At the PBEsol level, CdSr2O3 (No. 139) (at 8 GPa) shows a volume of 14.5 Å³/atom.

At the M06-SX level, NaCl-type MgTe (+4.5% isotropic strain within the (111) plane) shows a computed lowest direct band-gap energy E_dir of 2.421 eV. As measured, unstrained MgTe (F-43m) has a band gap of 3.5 eV (quoted in the Experimental column of Table 1).

At the r²SCANh level, MgCd4S3Te2 (I-4m2) shows a computed Eg of 1.87 eV.

At the B3LYP+SOC level, CsRbBr2F2 (I4mm) (at 1 GPa) shows a computed lowest direct band-gap energy E_dir of 3.830 eV.